Simulation summary

C38-type MnAlGe (+1% axial strain along [100] at fixed cross-section) was studied in DFT-r2SCAN, where its density of states within about 0.2 eV of the Fermi level equals 0.341 states/eV per atom, its spin polarisation near the Fermi level equals 44.30 % and its largest spin moment on one atom equals 2.622 μB. Experiment gives unstrained MnAlGe (P4/nmm) an ordered moment of 1.4 μB (powder, for Mn, neutron diffraction).
Within DFT-PBEsol, VIrRhCo (Pmmm) (at 4 GPa) is found to have a density of states within about 0.2 eV of the Fermi level of 0.602 states/eV per atom and a mean Fermi velocity of 4.190 10⁵ m/s.
Within DFT-r2SCAN, Ba₃Sn₂Ge₂ (Immm) is found to have a density of states within about 0.2 eV of the Fermi level of 0.497 states/eV per atom.
Within DFT-HSE06, Ag₂Sb₂SeS₅ (Cm) is found to have a density of states within about 0.2 eV of the Fermi level of 0.391 states/eV per atom.
Within DFT-r2SCAN, Pt7Ge (Fm-3m) (+1% uniaxial strain along [110]) is found to have a density of states within about 0.2 eV of the Fermi level of 1.052 states/eV per atom, an energy relative to the unstrained cell of 0.458 meV/atom and a uniaxial stress, positive in tension of 1.041 GPa.
Within DFT-r2SCAN, Mn₂CoInN (P4/mmm) (+1% (001) biaxial strain) is found to have a density of states within about 0.2 eV of the Fermi level of 0.655 states/eV per atom, a spin polarisation near the Fermi level of -64.14 % and a largest spin moment on one atom of 3.024 μB.
Within r²SCAN+D3(BJ)-ATM, MgLa4Ag2Zn (R-3m) (+0.5% uniaxial strain along [0001]) is found to have a density of states within about 0.2 eV of the Fermi level of 1.024 states/eV per atom, an energy relative to the unstrained cell of 0.145 meV/atom and a uniaxial stress, positive in tension of 0.335 GPa.
Within DFT-r2SCAN, Nb₅Mo₃ (P4/mmm) (uniaxial strain ε = -2.4% along [001]) is found to have a density of states within about 0.2 eV of the Fermi level of 0.800 states/eV per atom, an energy relative to the unstrained cell of 9.506 meV/atom and a uniaxial stress, positive in tension of -7.134 GPa.